First-principles data

PBE run on YAg2 (I4/mmm), sheared by +0.75% between the [110] and [001] axes (remark: without LO-TO splitting) finished: highest-frequency Γ mode without LO–TO splitting = 164 1/cm
MACE-MPA-0+D3(BJ) (machine-learned potential) run on MgPbZrHfO6 (I-4) (remark: without LO-TO splitting) finished: highest-frequency Γ mode without LO–TO splitting = 805 1/cm
vdW-DF-C09 run on FeBr2 (P4_2/mnm) (remark: not the ground state; without LO-TO splitting) finished: highest-frequency Γ mode without LO–TO splitting = 212 1/cm
PBE run on hexagonal close-packed Nb (remark: without LO-TO splitting) finished: highest-frequency Γ mode without LO–TO splitting = 237 1/cm
GFN1-xTB (tight binding) run on PbSi5N8 (Pm) (remark: without LO-TO splitting) finished: highest-frequency Γ mode without LO–TO splitting = 968 1/cm
PET-OMat-S (machine-learned potential) run on PbZnSeTe (Fmmm) (remark: without LO-TO splitting) finished: highest-frequency Γ mode without LO–TO splitting = 142 1/cm
PET-OMAD-S (machine-learned potential) run on ZrTaNbN3 (Imm2) (remark: without LO-TO splitting) finished: highest-frequency Γ mode without LO–TO splitting = 611 1/cm
EAM (force field) run on WCoCuAl (Pmm2) (remark: doubtful: it relaxed to a cell whose proportions differ from the given one's by over 8%; without LO-TO splitting) finished: highest-frequency Γ mode without LO–TO splitting = 287 1/cm
PET-OMat-S (machine-learned potential) run on TaSe2, sheet, +1% biaxial strain in its plane (remark: without LO-TO splitting) finished: highest-frequency Γ mode without LO–TO splitting = 243 1/cm
PBE run on alpha-WSi2, ε_[100] = -0.75%, uniaxial (remark: without LO-TO splitting) finished: highest-frequency Γ mode without LO–TO splitting = 434 1/cm [observed: WSi2 (I4/mmm): highest zone-centre phonon = 450 cm⁻¹ (film, Raman scattering)]
MACE-MPA-0 (machine-learned potential) run on AlHf2TaO8 (I-4) (remark: without LO-TO splitting) finished: highest-frequency Γ mode without LO–TO splitting = 795 1/cm
Tersoff (force field) run on diamond cubic Si (Fd-3m) (remark: without LO-TO splitting) finished: highest-frequency Γ mode without LO–TO splitting = 536 1/cm [observed: highest zone-centre phonon = 520 cm⁻¹ (Raman scattering)]
PBEsol run on ZnO (F-43m), sheared by +5.4% between the [001] and [110] axes (remark: without LO-TO splitting) finished: highest-frequency Γ mode without LO–TO splitting = 389 1/cm [observed: ZnO (P63mc): highest zone-centre phonon = 552 cm⁻¹ (the silent B1 mode, at 10 K, by inelastic neutron scattering, on a single crystal)]
PBEsol run on Ga2AlAs3 (Imm2), (001)-plane biaxial strain: +0.8% (remark: without LO-TO splitting) finished: highest-frequency Γ mode without LO–TO splitting = 351 1/cm
LDA run on Ni4Hg3Sn3 (P2/m) (remark: without LO-TO splitting) finished: highest-frequency Γ mode without LO–TO splitting = 215 1/cm
MACE-MPA-0 (machine-learned potential) run on Nd2O2Te (P-3m1) (remark: without LO-TO splitting) finished: highest-frequency Γ mode without LO–TO splitting = 352 1/cm
SevenNet-l3i5 (machine-learned potential) run on PbSrTiZrO6 (F-43m) (remark: without LO-TO splitting) finished: highest-frequency Γ mode without LO–TO splitting = 811 1/cm
PET-OMat-S (machine-learned potential) run on Ta2W4CN5 (P3m1) (remark: without LO-TO splitting) finished: highest-frequency Γ mode without LO–TO splitting = 681 1/cm
PBEsol run on ordered Sc0.75Al0.25N (Cmmm) (remark: without LO-TO splitting) finished: highest-frequency Γ mode without LO–TO splitting = 693 1/cm
LDA run on cubic K3Sb (remark: without LO-TO splitting) finished: highest-frequency Γ mode without LO–TO splitting = 122 1/cm
SevenNet-0 (machine-learned potential) run on ordered Zn0.5Hg0.5S (P-4m2), ε_[100] = +1.5%, uniaxial (remark: without LO-TO splitting) finished: highest-frequency Γ mode without LO–TO splitting = 272 1/cm
PBEsol run on ZnGeNAs (P3m1) (remark: without LO-TO splitting) finished: highest-frequency Γ mode without LO–TO splitting = 518 1/cm
LDA run on Mo2Ir (Fm-3m), lattice fixed to that of Mo2Co (remark: without LO-TO splitting) finished: highest-frequency Γ mode without LO–TO splitting = 287 1/cm
PET-OMAD-S (machine-learned potential) run on LaScPb (I4/mmm) (remark: without LO-TO splitting) finished: highest-frequency Γ mode without LO–TO splitting = 192 1/cm
PBEsol run on gamma′-TiCo3 (remark: without LO-TO splitting) finished: highest-frequency Γ mode without LO–TO splitting = 292 1/cm
PBEsol run on matlockite-type CaFI (P4/nmm) (remark: without LO-TO splitting) finished: highest-frequency Γ mode without LO–TO splitting = 330 1/cm
PBEsol run on PdCoSi4 (P4/mmm), (001) in-plane biaxial strain of +2.25%, no out-of-plane cell relaxation (remark: without LO-TO splitting) finished: highest-frequency Γ mode without LO–TO splitting = 369 1/cm
PET-MAD-S 1.6 (machine-learned potential) run on NbV3C2N2 (Pmm2) (remark: without LO-TO splitting) finished: highest-frequency Γ mode without LO–TO splitting = 736 1/cm
MACE-MPA-0 (machine-learned potential) run on FeNi3S8 (R-3) (remark: without LO-TO splitting) finished: highest-frequency Γ mode without LO–TO splitting = 387 1/cm
PET-MAD-S 1.6 (machine-learned potential) run on NaAu3S2 (C2/m) (remark: without LO-TO splitting) finished: highest-frequency Γ mode without LO–TO splitting = 359 1/cm
PBEsol run on LiSbSe2, two-dimensional crystal, biaxial in-plane strain ε = +2% (remark: without LO-TO splitting) finished: highest-frequency Γ mode without LO–TO splitting = 288 1/cm
SevenNet-0+D3(BJ) (machine-learned potential) run on VCr2AlO6 (R3) (remark: not the ground state; without LO-TO splitting) finished: highest-frequency Γ mode without LO–TO splitting = 631 1/cm